Simulation summary

We ran r²SCAN on monoclinic In₅Al₃Pd₂Ce in Cm ((100) in-plane biaxial strain of -1.5%) and found that its density of states within about 0.4 eV of the Fermi energy is 0.377 states/eV per atom, its near-E_F spin polarization is 30.51 % and its highest spin moment of any atom is 0.992 μB.

We ran TASK on hexagonal In₄PdNi₇ in P6̄m2 and found that its density of states within about 0.4 eV of the Fermi energy is 0.727 states/eV per atom.

We ran r²SCAN on rhombohedral Ni₇Mo₆ in R3̄m (uniaxially strained by +3% along [11̄00]) and found that its density of states within about 0.4 eV of the Fermi energy is 1.143 states/eV per atom, its energy relative to the unstrained structure is 7.844 meV/atom and its longitudinal stress in uniaxial tension (+) or compression (−) is 7.301 GPa.

When rhombohedral SnSi₆CGe₆ in R3m is calculated with SG4, the density of states within about 0.4 eV of the Fermi energy is 0.113 states/eV per atom.

We ran rev-vdW-DF2 on trigonal Mo₃NbSe₆Te₂ in P3m1 ((0001) in-plane biaxial strain of -0.8%) (remark: doubtful: the average over energy may be far from the value at the Fermi level itself, and can even change the other way) and found that its density of states within about 0.4 eV of the Fermi energy is 0.296 states/eV per atom.

When orthorhombic SnAlFe₁₄ in Cmmm is calculated with GGA-PBEsol, the density of states within about 0.4 eV of the Fermi energy is 0.948 states/eV per atom, the near-E_F spin polarization is -1.84 % and the highest spin moment of any atom is 2.378 μB.

When PtPdNi2 in R-3m (no spin) is calculated with N12, the density of states within about 0.4 eV of the Fermi energy is 2.034 states/eV per atom.

We ran HSE12s on monoclinic Rh₈IrRuV₂ in C2/m ([100], [010] shear strain component = +3.6%) and found that its density of states within about 0.4 eV of the Fermi energy is 0.601 states/eV per atom.

We ran WC on orthorhombic MnCu₂SbS₄ in Fmm2 (up-up-down spin configuration) and found that its density of states within about 0.4 eV of the Fermi energy is 0.414 states/eV per atom, its near-E_F spin polarization is 15.08 % and its highest spin moment of any atom is 3.429 μB.

When CrAu4 in I4/m (spins parallel) is calculated with GGA-PBEsol, the density of states within about 0.4 eV of the Fermi energy is 0.615 states/eV per atom, the near-E_F spin polarization is 48.27 % and the highest spin moment of any atom is 3.398 μB. As measured, CrAu4 (Au4X structure, I4/m) has an ordered moment of 3.2 μB (for Cr, literature magnetic measurement).

When cubic ZnAuAs in P4̄3m is calculated with r²SCAN (remark: doubtful), the density of states within about 0.4 eV of the Fermi energy is 0.415 states/eV per atom and the configurational energy (F4̄3m ordering taken as zero) is 59.87 meV/atom.

We ran r²SCAN on rhombohedral Cr₉Hf₂Sc in R3̄m and found that its density of states within about 0.4 eV of the Fermi energy is 0.763 states/eV per atom.

When trigonal Sn₄Rh in P3₁21 is calculated with r²SCAN+D3(BJ)-ATM, the density of states within about 0.4 eV of the Fermi energy is 0.285 states/eV per atom.

We ran MS-B86bl on tetragonal FeMn₃Ti₄ in I4/mmm and found that its density of states within about 0.4 eV of the Fermi energy is 1.099 states/eV per atom.

When rhombohedral Cr₃S₄ in R3̄ (at 8 GPa) is calculated with rSCAN, the density of states within about 0.4 eV of the Fermi energy is 0.580 states/eV per atom.

We ran HSE on orthorhombic NbTaCr₂C₄ in Cmmm and found that its density of states within about 0.4 eV of the Fermi energy is 0.136 states/eV per atom, its near-E_F spin polarization is 1.66 % and its highest spin moment of any atom is 2.553 μB.

We ran r²SCAN on monoclinic NiCoSrP₂ in C2 and found that its density of states within about 0.4 eV of the Fermi energy is 0.568 states/eV per atom, its near-E_F spin polarization is 1.22 %, its highest spin moment of any atom is 1.127 μB and its configurational energy (I4̄m2 ordering taken as zero) is -3.298 meV/atom.

When monoclinic InZn₂LaMg in C2 is calculated with r²SCAN, the density of states within about 0.4 eV of the Fermi energy is 0.502 states/eV per atom.

When orthorhombic Au₂U in Cmmm is calculated with r²SCAN, the density of states within about 0.4 eV of the Fermi energy is 0.879 states/eV per atom and the highest spin moment of any atom is 2.610 μB. Experimentally, Au2U (P6/mmm) has an ordered moment of 1 μB (for U, 2 K, magnetometry and neutron diffraction).

When tetragonal CuPtCr₂ in P4/mmm is calculated with EV93, the density of states within about 0.4 eV of the Fermi energy is 0.951 states/eV per atom and the highest spin moment of any atom is 2.348 μB.

When Sc4GeTe3 in Pm-3m (Immm order with 50% unlike pairs) is calculated with GGA-PBEsol, the density of states within about 0.4 eV of the Fermi energy is 0.474 states/eV per atom and the configurational energy (Cmmm ordering taken as zero) is 61.31 meV/atom.

We ran HSE on cubic ScB₁₂ in Fm3̄m (at 4.5 GPa) and found that its density of states within about 0.4 eV of the Fermi energy is 0.065 states/eV per atom.

When trigonal Zr₃TiS₄Se₄ in P3m1 (in the unit cell of TiW₃S₄Se₄) is calculated with rVV10, the density of states within about 0.4 eV of the Fermi energy is 0.576 states/eV per atom.

When orthorhombic In₂ScS₄ in Imma ([100], [001] shear strain component = +4.5%) is calculated with GGA-PBEsol, the density of states within about 0.4 eV of the Fermi energy is 0.397 states/eV per atom, the energy relative to the unstrained structure is 3.639 meV/atom and the σ_shear is 1.134 GPa.

When SnSeTe in P1 is calculated with r²SCAN+D3(BJ), the density of states within about 0.4 eV of the Fermi energy is 0.428 states/eV per atom.

We ran SCAN+rVV10 on CsTlTcFCl5 in P42mc and found that its density of states within about 0.4 eV of the Fermi energy is 0.873 states/eV per atom.

We ran WC on tetragonal Al₃Co₂Cu in I4/mmm and found that its density of states within about 0.4 eV of the Fermi energy is 0.505 states/eV per atom.

We ran r²SCAN+rVV10 on triclinic C₁₂H₄At₄Se₂S₄ in P1̄ and found that its density of states within about 0.4 eV of the Fermi energy is 0.225 states/eV per atom.

When orthorhombic SnCdPb₂Te₄ in Cccm (uniaxially strained by +0.8% along [100]) is calculated with r²SCAN, the density of states within about 0.4 eV of the Fermi energy is 0.075 states/eV per atom, the energy relative to the unstrained structure is 0.301 meV/atom and the longitudinal stress in uniaxial tension (+) or compression (−) is 0.409 GPa.

We ran LDA on orthorhombic SnNb₂Ca₂Ge in Cmcm (uniaxially strained by +1% along [010]) and found that its density of states within about 0.4 eV of the Fermi energy is 0.653 states/eV per atom.

When monoclinic Cr₃Sn₂S₈ in C2/m (in the unit cell of Sn₂Cr₃Se₈) is calculated with GGA-PBEsol, the density of states within about 0.4 eV of the Fermi energy is 0.403 states/eV per atom, the near-E_F spin polarization is 34.45 % and the highest spin moment of any atom is 2.627 μB.

When trigonal Sn₄Ni in P3₁21 is calculated with r²SCAN, the density of states within about 0.4 eV of the Fermi energy is 0.423 states/eV per atom, the G_H is 26.84 GPa, the Hill Young's modulus E_H is 70.97 GPa, the elastic stiffness c11 is 102.3 GPa, the elastic stiffness c12 is 54.42 GPa and the elastic stiffness c13 is 43.83 GPa.